First-principles data

HfVSe4 (P2/m); r2SCAN (remark: doubtful: it includes the strain energy of another functional's geometry); E_f: -1.1 eV atom⁻¹
Ti3SiO8 (C2/m, no. 12); PET-OMat-S+D3(BJ) (machine-learned potential); cell volume per atom: 10 Å^3/atom
TaNbSeSTe2 (P3m1, no. 156), at 8 GPa; LDA; D(E) averaged from about 0.4 eV below to about 0.4 eV above E_F: 0.789 states/eV per atom
Zr3AlN (Cmcm, no. 63); PBEsol (remark: doubtful: it includes the strain energy of another functional's geometry); E_f: -1.1 eV atom⁻¹
CoAu2Ag (C2/m, no. 12), +1.6% uniaxial strain along [100]; PBEsol; cell volume per atom: 16 Å^3/atom
IrPtSi2 (Pmn21, no. 31); PBE; D(E) averaged from about 0.2 eV below to about 0.2 eV above E_F: 0.134 states/eV per atom
Si5CGe4 (Imm2, no. 44), +0.5% biaxial strain in the (001) plane; GFN1-xTB (tight binding) (remark: without LO-TO splitting); ω_max(Γ): 600 cm^-1
ScInN2 (P4/mmm, no. 123), +3% uniaxial strain along [001]; r2SCAN; min. optical phonon freq. at Γ (imag. as negative): 131.3 cm^-1
SrMn3O7 (Pmmn); PBE+U; E_f: -1.9 eV atom⁻¹
CoNiSi (F-43m); LDA; compression modulus: 195 GPa
NbSi (Cmmm); WC; D(E) averaged from about 0.2 eV below to about 0.2 eV above E_F: 0.524 states/eV per atom; mean Fermi velocity ⟨v_F⟩: 7.044 10⁵ m/s
GdPdGa (Pbcm, no. 57); PBE+U; cell volume per atom: 21 Å^3/atom
Th2Al (I4/mcm, no. 140); r2SCAN; theoretical density: 9.635 g/cc; average nearest-neighbor distance: 3.099 Å; a-axis lattice constant: 7.756 Å; unit-cell edge length c: 5.628 Å; mean distance d_avg of the 10 nearest atoms from the Al site: 3.156 Å; vs experimental value: density 9.61 g/cm³ (CuAl2 type (C16)), a = 7.614, c = 5.857 Å (CuAl2 type)
Ga2NP (P-4m2, no. 115); PBE; G_Hill: 65.14 GPa; isotropic Young's modulus in the Voigt–Reuss–Hill (VRH) scheme: 163.0 GPa; c11: 213.4 GPa; c12: 43.10 GPa; c13: 80.59 GPa
cubic antiperovskite Ca3NBi; LDA (remark: doubtful: the gap is so narrow that the bands may be inverted); hole effective mass (harmonic mean over directions): 0.101 m₀
HgTiO2Cl2 (Pmm2, no. 25); LDA (remark: doubtful); hole effective mass (harmonic mean over directions): 0.794 m₀
Hf (Fm-3m); PBEsol; D(E) averaged from about 0.2 eV below to about 0.2 eV above E_F: 1.425 states/eV per atom; mean Fermi velocity ⟨v_F⟩: 4.782 10⁵ m/s; G_Hill: 47.50 GPa; isotropic Young's modulus in the Voigt–Reuss–Hill (VRH) scheme: 124.5 GPa; c11: 148.0 GPa; c12: 90.27 GPa; vs experimental value: Hf (hcp, P63/mmc): shear modulus 56 GPa (polycrystal, 298 K), Young's modulus 141 GPa
KLaZrTiO6 (I-4, no. 82), +3% biaxial strain in the (001) plane, other dimensions held; PET-MAD-S 1.6 (machine-learned potential); energy relative to the unstrained structure: 25.14 meV atom⁻¹; average in-plane normal stress (+ tensile, − compressive): 9.759 GPa
Cd3SnTe4 (I4/mmm, no. 139); PET-OMAD-S (machine-learned potential); compression modulus: 50 GPa
AuPb2 (I4/mcm, no. 140); MACE-MPA-0 (machine-learned potential); cell volume per atom: 27 Å^3/atom; vs experimental value: volume 25.13 Å³/atom (diffraction)
InAlO3 (Imma, no. 74); PBEsol; cell volume per atom: 10 Å^3/atom
Tl3AsS3 (R3m, no. 160), at 1 GPa; GLLB-SC; hole effective mass (harmonic mean over directions): 0.432 m₀
RbLiH2 (P4/mmm, no. 123); PBE+SOC (remark: without LO-TO splitting); ω_max(Γ): 884 cm^-1
VReS2Te2 (P-6m2, no. 187), +1.5% biaxial strain in the (0001) plane; r²SCAN+rVV10; D(E) averaged from about 0.2 eV below to about 0.2 eV above E_F: 0.597 states/eV per atom